DFT results

DFT-PBEsol run on monoclinic Rh4Ta3Hf (No. 8), +0.8% biaxial strain in the (001) plane finished: average DOS within approximately ±0.2 eV of the Fermi level = 0.800 states/eV per atom, strain-induced change in total energy = 2.472 meV/atom, ⟨σ∥⟩ (tension positive) = 3.054 GPa
optB86b-vdW run on hexagonal GaAlSc4N2 (No. 187) finished: average DOS within approximately ±0.2 eV of the Fermi level = 0.554 states/eV per atom
MS-PBEl run on CuTaAl6 (P4/mmm), on the lattice of TiTaAl6 finished: average DOS within approximately ±0.2 eV of the Fermi level = 0.523 states/eV per atom
SOGGA run on WMoPt2 (P4/mmm), on the lattice of WMoRh2 finished: average DOS within approximately ±0.2 eV of the Fermi level = 0.961 states/eV per atom, Fermi-surface average of vF = 3.753 10⁵ m/s
LDA (VWN) run on tetragonal Cu4RuTi3 (No. 123) finished: average DOS within approximately ±0.2 eV of the Fermi level = 0.557 states/eV per atom, maximum atom-resolved spin moment = 0.001 Bohr magnetons
DFT (r2SCAN) run on hexagonal Al6CuSi2 (No. 189) finished: average DOS within approximately ±0.2 eV of the Fermi level = 0.348 states/eV per atom
DFT (r2SCAN) run on rhombohedral GaTi2N (No. 166), at 5 GPa finished: average DOS within approximately ±0.2 eV of the Fermi level = 0.379 states/eV per atom, Fermi-surface average of vF = 3.725 10⁵ m/s
HSE12s run on cubic InCu2Gd (No. 225) finished: average DOS within approximately ±0.2 eV of the Fermi level = 0.275 states/eV per atom, spin polarization ratio near the Fermi energy = -14.51 %, maximum atom-resolved spin moment = 7.117 Bohr magnetons
HSEsol run on tetragonal Cu2Nb (No. 139) finished: average DOS within approximately ±0.2 eV of the Fermi level = 0.588 states/eV per atom, shear modulus (VRH average) = 51.15 GPa, VRH Young's modulus = 139.2 GPa, second-order elastic constant C11 = 228.6 GPa, second-order elastic constant C12 = 140.6 GPa, second-order elastic constant C13 = 138.5 GPa
DFT (LDA) run on tetragonal InZn2Ti3 (No. 123) finished: average DOS within approximately ±0.2 eV of the Fermi level = 1.071 states/eV per atom
hybrid DFT (HSE06) run on Na2Rh (Fm-3m) finished: average DOS within approximately ±0.2 eV of the Fermi level = 1.001 states/eV per atom, spin polarization ratio near the Fermi energy = -84.91 %, maximum atom-resolved spin moment = 1.327 Bohr magnetons
rVV10+SOC run on tetragonal Mn5SbTe2 (No. 139) finished: average DOS within approximately ±0.2 eV of the Fermi level = 0.490 states/eV per atom, maximum atom-resolved spin moment = 2.248 Bohr magnetons, max. abs. orbital moment on a single atom = 0.032 Bohr magnetons
PBEsol+D3(BJ) run on tetragonal Ag2BaAs2 (No. 139), on the lattice of BaAg2Si2 finished: average DOS within approximately ±0.2 eV of the Fermi level = 0.348 states/eV per atom
DFT-PBEsol run on Sc3O (P63/mcm) (remark: doubtful: the average over energy may be far from the value at the Fermi level itself, and can even change the other way) finished: average DOS within approximately ±0.2 eV of the Fermi level = 1.014 states/eV per atom
DFT (LDA) run on trigonal Ni2YP2 (No. 164), on the lattice of ScNi2P2 finished: average DOS within approximately ±0.2 eV of the Fermi level = 0.679 states/eV per atom
rVV10 run on ReSeTe (Pm) finished: average DOS within approximately ±0.2 eV of the Fermi level = 0.305 states/eV per atom, shear modulus (VRH average) = 22.14 GPa, VRH Young's modulus = 56.89 GPa, Voigt-Reuss-Hill Poisson ratio ν_VRH = 0.285
WC run on tetragonal Cu2AgRu3 (No. 123) finished: average DOS within approximately ±0.2 eV of the Fermi level = 1.417 states/eV per atom
MGGAC run on hexagonal close-packed Ni, +1.5% shear strain between [1-100] and [11-20] finished: average DOS within approximately ±0.2 eV of the Fermi level = 1.019 states/eV per atom, Fermi-surface average of vF = 3.677 10⁵ m/s, spin polarization ratio near the Fermi energy = -72.68 %, maximum atom-resolved spin moment = 0.714 Bohr magnetons [expt.: unstrained Ni (Fm-3m): ordered moment 0.6 μB (for Ni, reduced to saturation at 0 K)]
r2SCAN+SOC run on hexagonal Ga5IrTa3 (No. 189) finished: average DOS within approximately ±0.2 eV of the Fermi level = 0.633 states/eV per atom
hybrid DFT (HSE06) run on tetragonal Ir2ZrCa (No. 123), -4.5% biaxial strain in the (001) plane (remark: doubtful) finished: average DOS within approximately ±0.2 eV of the Fermi level = 0.285 states/eV per atom, Fermi-surface average of vF = 8.521 10⁵ m/s
DFT-PBEsol run on cubic Al4YSr (No. 216) finished: average DOS within approximately ±0.2 eV of the Fermi level = 0.573 states/eV per atom, shear modulus (VRH average) = 50.70 GPa, VRH Young's modulus = 121.5 GPa, second-order elastic constant C11 = 136.7 GPa, second-order elastic constant C12 = 32.19 GPa, second-order elastic constant C44 = 49.69 GPa
optB88-vdW run on FeGa2S4 (P-42m) (remark: not the ground state) finished: average DOS within approximately ±0.2 eV of the Fermi level = 0.273 states/eV per atom, spin polarization ratio near the Fermi energy = -99.97 %, maximum atom-resolved spin moment = 3.207 Bohr magnetons
OFR2 run on hexagonal Pt2B (No. 194), +0.75% biaxial strain in the (0001) plane finished: average DOS within approximately ±0.2 eV of the Fermi level = 0.562 states/eV per atom, strain-induced change in total energy = 1.348 meV/atom, ⟨σ∥⟩ (tension positive) = 2.349 GPa
DFT (r2SCAN) run on orthorhombic Pd2W (No. 71) finished: average DOS within approximately ±0.2 eV of the Fermi level = 0.539 states/eV per atom, Fermi-surface average of vF = 5.222 10⁵ m/s, shear modulus (VRH average) = 113.2 GPa, VRH Young's modulus = 297.0 GPa, Voigt-Reuss-Hill Poisson ratio ν_VRH = 0.311, isotropic aggregate VP = 5.295 km s⁻¹
AM05 run on Au2TeS (Cmc21) (remark: doubtful: it relaxed to a cell whose proportions differ from the given one's by over 8%) finished: average DOS within approximately ±0.2 eV of the Fermi level = 0.270 states/eV per atom
DFT-PBEsol run on rhombohedral NiLa2Te (No. 166), on the lattice of La2PtTe finished: average DOS within approximately ±0.2 eV of the Fermi level = 0.631 states/eV per atom, Fermi-surface average of vF = 2.658 10⁵ m/s
DFT (r2SCAN) run on orthorhombic RuZr2Si2 (No. 71), +1% uniaxial strain along [001], other dimensions held finished: average DOS within approximately ±0.2 eV of the Fermi level = 0.519 states/eV per atom, strain-induced change in total energy = 1.680 meV/atom, tension-positive uniaxial stress = 3.145 GPa
BEEF-vdW run on tetragonal Sc2Te (No. 139), -1.5% biaxial strain in the (001) plane finished: average DOS within approximately ±0.2 eV of the Fermi level = 0.928 states/eV per atom, strain-induced change in total energy = 3.974 meV/atom, ⟨σ∥⟩ (tension positive) = -1.914 GPa
DFT (r2SCAN) run on cubic InCoPdSc (No. 216) finished: average DOS within approximately ±0.2 eV of the Fermi level = 0.345 states/eV per atom, Fermi-surface average of vF = 5.726 10⁵ m/s, spin polarization ratio near the Fermi energy = 30.15 %, maximum atom-resolved spin moment = 1.565 Bohr magnetons
DFT (LDA) run on CaIrCuZn (R3m) finished: average DOS within approximately ±0.2 eV of the Fermi level = 0.431 states/eV per atom, Fermi-surface average of vF = 5.162 10⁵ m/s
DFT-PBEsol run on HfZrCSb (P63mc) finished: average DOS within approximately ±0.2 eV of the Fermi level = 0.481 states/eV per atom
hybrid DFT (HSE06) run on CaMgZnAl (F-43m), at 4.5 GPa finished: average DOS within approximately ±0.2 eV of the Fermi level = 0.255 states/eV per atom, Fermi-surface average of vF = 10.60 10⁵ m/s